Computed values

A sheet of Mo4S5Se2Te [Pm] (1 layer) was studied in r2SCAN+D3(BJ), where its heat of formation equals -0.79 eV atom⁻¹.
The (11-20) surface of FePt2 [P63/mmc] (8.6 Å film) was studied in DFT (r2SCAN), where its surface formation energy equals 1.74 J m⁻².
HfTaNb2S8 [C2/m] was studied in PET-OMat-S (machine-learned potential) (remark: doubtful: it includes the strain energy of another functional's geometry), where its heat of formation equals -1.13 eV atom⁻¹.
Cu3Au-type Pt3Ti was studied in DFT (r2SCAN), where its lattice parameter a equals 3.924 Å, its crystal density equals 17.39 g cm⁻³, its average nearest-neighbor distance equals 2.775 Å and its avg. distance from Ti to its 12 NNs equals 2.775 Å. As measured, Pt3Ti (Pm-3m) has a = 3.916 Å (experimental value quoted from earlier literature).
Al2InPo4Tl [I422] was studied in hybrid DFT (HSE06) (remark: doubtful: the cell and its end members may not have kept one structure), where its ΔE_mix vs. I4/mcm TlAlPo2 and I4/mcm InAlPo2 equals 1.330 meV atom⁻¹.
Hf_Sc (8-fold site) in Ge3Sc5 [P63/mcm] (site fraction 1/20) was studied in MACE-MPA-0 (machine-learned potential), where its substitution energy equals 0.32 eV.
CrGaMn2 [Fm-3m] was studied in DFT (PBEsol) (remark: doubtful), where its lattice parameter a equals 5.663 Å.
Within PET-OMat-S (machine-learned potential), neutral Va_N (site 2 of 4) in Al5GaN4P2 [P3m1] (36-atom host supercell, chemical potentials taken from the elemental phases) is found to have an E_form of 4.68 eV.
Within M05, Br5Cs2GeI [I4mm] is found to have a calculated energy band gap of 2.36 eV.
Within hybrid DFT (HSE06), NiPdSnZr [F-43m] is found to have an average DOS within approximately ±0.2 eV of the Fermi level of 0.331 states/eV per atom and a ⟨vF⟩ of 5.726 10⁵ m/s.
Within r2SCAN+SOC, Y_Sn in Ni3Sn [P63/mmc] (site fraction 1/6) is found to have a substitution energy of -0.06 eV.
Within DFT (PBEsol), the (10-10) surface plane of AlTi2 [P63/mmc] (15.6 Å thin film) is found to have an average DOS within approximately ±0.2 eV of the Fermi level of 1.452 states/eV per atom.
Within SCAN+rVV10, Zr2TiSe3Te3 [Cm] is found to have an average DOS within approximately ±0.4 eV of the Fermi level of 0.281 states/eV per atom.
C2InNb4Se [P-6m2] was studied in DFT (PBEsol), where its lowest ω_opt(Γ) (< 0 if imaginary) equals 76.78 cm-1.
Within GAM, Ag2Fe5NiPt2 [Pmm2] is found to have a net magnetization of 1.65 Bohr magnetons per atom.
Within HISS+SOC, the (100) surface of LiMgCl2Br [P21/m] (12.5 Å film) is found to have a calculated min. direct gap of 6.430 eV.
The (010) surface plane of Au3BiSn2 [P21/m] (4.2 Å thin film) was studied in hybrid DFT (HSE06), where its calculated energy band gap equals 0.00 eV.
Neutral B_i in B3Ti2 [Cmcm] (B-rich limit, 50-atom supercell) was studied in hybrid DFT (HSE06) (remark: doubtful: it includes the strain energy of another functional's geometry), where its E_form equals 2.74 eV.
Cl_S (site 2 of 2) in In2S2Se2Zn [P1] (site fraction 1/10) was studied in hybrid DFT (HSE06), where its calculated largest gap near EF equals 2.013 eV and its calculated HOMO-LUMO gap equals 0.000 eV.
The (100) surface plane of Ag2Au3In2 [C2/m] (11.8 Å thin film) was studied in BEEF-vdW (remark: doubtful: it includes the strain energy of another functional's geometry), where its surface formation energy equals 0.53 J m⁻².
Within DFT (r2SCAN), As_O (site 1 of 3) in BaO8TiV2 [C2/m] (site fraction 1/32) is found to have a total magnetic moment per cell of 0.985 μB and a maximum local spin moment of 0.184 μB.
The (110) surface plane of AuCu [Pm-3m] (4.3 Å thin film) was studied in DFT (PBEsol) (remark: doubtful), where its average DOS within approximately ±0.2 eV of the Fermi level equals 0.371 states/eV per atom.
Within WC, Ca substituting for Mg (site 1 of 2) in Mg3WPt12 [P4/mmm] (1 in 6) is found to have an average DOS within approximately ±0.4 eV of the Fermi level of 0.685 states/eV per atom.
The (110) surface plane of MgPd2Sc3 [P4/mmm] (4.7 Å thin film) was studied in r2SCAN+D3(BJ)-ATM, where its calculated energy band gap equals 0.00 eV.
A neutral Pt vacancy (next to 7 Ag and 5 Pt) in Pt7Ag5 [P2/m] (24-atom cell) was studied in DFT (PBEsol), where its average DOS within approximately ±0.4 eV of the Fermi level equals 0.842 states/eV per atom.
Hg_Zn in O6RuSr2Zn [C2/m] (site fraction 1/4) was studied in hybrid DFT (HSE06), where its total magnetic moment per cell equals 8.001 μB and its maximum local spin moment equals 1.466 μB.
AlIrLa [Pnma] was studied in DFT (r2SCAN), where its average DOS within approximately ±0.4 eV of the Fermi level equals 0.569 states/eV per atom.
Within HSE12s, the (001) surface plane of MoRhTi3 [Cmcm] (4.4 Å thin film) (remark: doubtful: it includes the strain energy of another functional's geometry) is found to have a surface formation energy of 2.27 J m⁻².
The (10-11) surface plane of Ir3Ru [P63/mmc] (9.6 Å thin film) was studied in optB88-vdW, where its WF equals 4.70 eV.
Within optPBE-vdW, O4RuZn [P2/c] is found to have an average DOS within approximately ±0.4 eV of the Fermi level of 0.651 states/eV per atom.
Within r2SCAN+rVV10, Sb substituting for S (site 1 of 6) in BiAs3S6 [P21/m] (1 in 24) (remark: doubtful: it includes the strain energy of another functional's geometry) is found to have a substitution energy of 0.88 eV.
The (10-10) surface of NbMnAs [P-62m] (22.3 Å film) was studied in DFT (r2SCAN) (remark: not the ground state; doubtful), where its surface formation energy equals 1.37 J m⁻².